DFT results

Within vdW-DF2, cubic SrTiO3 in Pm-3m is found to have an elastic stiffness coefficient c33 of 289 GPa, an elastic stiffness coefficient c44 of 107 GPa and an elastic stiffness coefficient c66 of 107 GPa. In experiments on SrTiO3 (Pm-3m), the C44 is 123 GPa (cubic, single crystal).

rutile FeF₂ in P4₂/mnm, No. 136 was studied in BEEF-vdW, where its elastic stiffness coefficient c33 equals 140 GPa, its elastic stiffness coefficient c44 equals 31.9 GPa and its elastic stiffness coefficient c66 equals 66.0 GPa. Experiment gives FeF2 (P42/mnm) a C33 of 173.2 GPa (298 K).

Within vdW-DF-cx, rock-salt EuTe in Fm-3m, No. 225 is found to have an elastic stiffness coefficient c33 of 110 GPa, an elastic stiffness coefficient c44 of 15.5 GPa and an elastic stiffness coefficient c66 of 15.5 GPa. Experimentally, it has a C44 of 16.3 GPa (77.6 K).

Within rev-vdW-DF2, zinc-blende ZnS in F-43m, No. 216 is found to have an elastic stiffness coefficient c33 of 99.4 GPa, an elastic stiffness coefficient c44 of 46.4 GPa and an elastic stiffness coefficient c66 of 46.4 GPa. Measurements on it find a C44 of 44.83 GPa (zinc blende).

MnCsBr₃ in P6₃/mmc, No. 194 was studied in HSEsol, where its elastic stiffness coefficient c33 equals 40.6 GPa, its elastic stiffness coefficient c44 equals 1.8 GPa and its elastic stiffness coefficient c66 equals 9.0 GPa. In experiments on it, the C33 is 39.3 GPa (single crystal, 298 K, ultrasonic phase comparison) and the C44 is 2.9 GPa (single crystal, 298 K, ultrasonic phase comparison).

Within LDA, cubic TiBaO₃ in Pm-3m, No. 221 is found to have an elastic stiffness coefficient c33 of 349 GPa, an elastic stiffness coefficient c44 of 132 GPa and an elastic stiffness coefficient c66 of 132 GPa. Measurements on it find a C44 of 108 GPa (cubic, single crystal, paraelectric phase).

SnHf₂C MAX phase was studied in r²SCANh, where its elastic stiffness coefficient c33 equals 260 GPa, its elastic stiffness coefficient c44 equals 104 GPa and its elastic stiffness coefficient c66 equals 91.5 GPa.

Within r²SCAN+rVV10, body-centered cubic Na is found to have an elastic stiffness coefficient c33 of 9.0 GPa, an elastic stiffness coefficient c44 of 6.5 GPa and an elastic stiffness coefficient c66 of 6.5 GPa. Measurements on it find a C44 of 4.19 GPa (cubic, single crystal, 299 K).

Within RPBE, C15 Cr₂Nb is found to have an elastic stiffness coefficient c33 of 291 GPa, an elastic stiffness coefficient c44 of 69.6 GPa and an elastic stiffness coefficient c66 of 69.6 GPa.

Within LAK, alpha-CsCl in Pm-3m, No. 221 is found to have an elastic stiffness coefficient c33 of 41.8 GPa, an elastic stiffness coefficient c44 of 10.7 GPa and an elastic stiffness coefficient c66 of 10.7 GPa. In the lab, it shows a C44 of 8 GPa (single crystal, 293 K, ultrasonic).

dolomite (CaMgC₂O₆) was studied in SCAN, where its elastic stiffness coefficient c33 equals 121 GPa, its elastic stiffness coefficient c44 equals 45.0 GPa and its elastic stiffness coefficient c66 equals 72.8 GPa. As measured, it has a C33 of 113 GPa (dolomite, 298 K) and a C44 of 39.8 GPa (dolomite).

Within LAK, Ca2Fe2O5 in Pnma is found to have an elastic stiffness coefficient c33 of 226 GPa, an elastic stiffness coefficient c44 of 69.7 GPa and an elastic stiffness coefficient c66 of 65.4 GPa.

Within revPBE, bct In is found to have an elastic stiffness coefficient c33 of 35.2 GPa, an elastic stiffness coefficient c44 of 5.1 GPa and an elastic stiffness coefficient c66 of 2.8 GPa. In experiments on it, the C33 is 44.4 GPa (single crystal, 293 K), the C44 is 6.55 GPa (single crystal, 293 K) and the C66 is 12.2 GPa (single crystal, 293 K).

Within LDA, rutile-type ZnF₂ is found to have an elastic stiffness coefficient c33 of 223 GPa, an elastic stiffness coefficient c44 of 37.6 GPa and an elastic stiffness coefficient c66 of 92.0 GPa. In the lab, ZnF2 (P42/mnm) shows a C33 of 192.2 GPa, a C44 of 39.5 GPa and a C66 of 80.7 GPa.

palmierite-type Sr₃P₂O₈ was studied in AM05, where its elastic stiffness coefficient c33 equals 180 GPa, its elastic stiffness coefficient c44 equals 39.9 GPa and its elastic stiffness coefficient c66 equals 40.4 GPa.

CuMnO2 in C2/m was studied in revPBE, where its elastic stiffness coefficient c33 equals 297 GPa, its elastic stiffness coefficient c44 equals 29.2 GPa and its elastic stiffness coefficient c66 equals 34.8 GPa.